At the DFT (r2SCAN) level, Bi3InAl2 in P6/mmm shows a N(E) within ~0.2 eV of EF of 0.458 states/eV per atom.

At the DFT-PBE level, γ′-Co3Nb shows a N(E) within ~0.2 eV of EF of 0.998 states/eV per atom and a mean carrier speed at the Fermi energy of 2.577 10⁵ m/s.

At the DFT (r2SCAN) level, VTiHfN3 in P3m1 (-1.6% equibiaxial strain in (10-10)) shows a N(E) within ~0.2 eV of EF of 0.476 states/eV per atom and an average in-plane stress (σxx + σyy)/2 (tensile > 0) of -9.314 GPa.

At the DFT (r2SCAN) level, PtSeTe in P3m1 (-3.6% equibiaxial strain in (10-10)) shows a N(E) within ~0.2 eV of EF of 0.304 states/eV per atom.

At the DFT-PBEsol level, SrHfNi4Si4 in C2/m shows a N(E) within ~0.2 eV of EF of 0.632 states/eV per atom.

At the DFT-PBEsol level, beta1-ZnNi shows a N(E) within ~0.2 eV of EF of 0.310 states/eV per atom and a mean carrier speed at the Fermi energy of 7.108 10⁵ m/s.

At the DFT (LDA) level, PbSiCSn in R3m shows a N(E) within ~0.2 eV of EF of 0.352 states/eV per atom and a mean carrier speed at the Fermi energy of 8.205 10⁵ m/s.

According to DFT-PBE, Ti4CN3 in Pm-3m (5 GPa) has a N(E) within ~0.2 eV of EF of 0.359 states/eV per atom.

At the AM05 level, L12 NiFe3 (3 GPa) shows a N(E) within ~0.2 eV of EF of 1.478 states/eV per atom, a mean carrier speed at the Fermi energy of 2.337 10⁵ m/s, a spin polarisation near the Fermi level of 23.54 % and a largest atomic spin magnetic moment of 1.726 Bohr magnetons.

At the DFT-PBE level, fct PtFe shows a N(E) within ~0.2 eV of EF of 0.672 states/eV per atom, a mean carrier speed at the Fermi energy of 5.023 10⁵ m/s, a spin polarisation near the Fermi level of -41.08 %, a largest atomic spin magnetic moment of 2.944 Bohr magnetons, an unscreened plasma energy averaged over polarisation directions of 6.513 eV and an unscreened plasma energy in the basal plane of 6.754 eV. In the lab, it shows an ordered moment of 2.8 μB (for Fe, by neutron diffraction, on a bulk sample).

According to DFT (r2SCAN), Cd in R-3m has a N(E) within ~0.2 eV of EF of 0.330 states/eV per atom and an energy relative to hcp of 24.19 meV atom⁻¹.

At the DFT-PBE level, Cu4TlSe3 in P4/mmm shows a N(E) within ~0.2 eV of EF of 0.333 states/eV per atom.

According to DFT-PBEsol, SnCd3Te4 in Pm-3m has a N(E) within ~0.2 eV of EF of 0.210 states/eV per atom.

According to DFT-PBE, Sn2Cu3Ni3 in P-6m2 has a N(E) within ~0.2 eV of EF of 0.519 states/eV per atom.

At the LDA (VWN) level, ReTaS2Se2 in P3m1 shows a N(E) within ~0.2 eV of EF of 0.730 states/eV per atom and a largest atomic spin magnetic moment of 0.000 Bohr magnetons.

According to DFT-PBEsol, Cu2Ag2SeTe in P4mm (in the unit cell of Na2Cu2SeTe) has a N(E) within ~0.2 eV of EF of 0.147 states/eV per atom.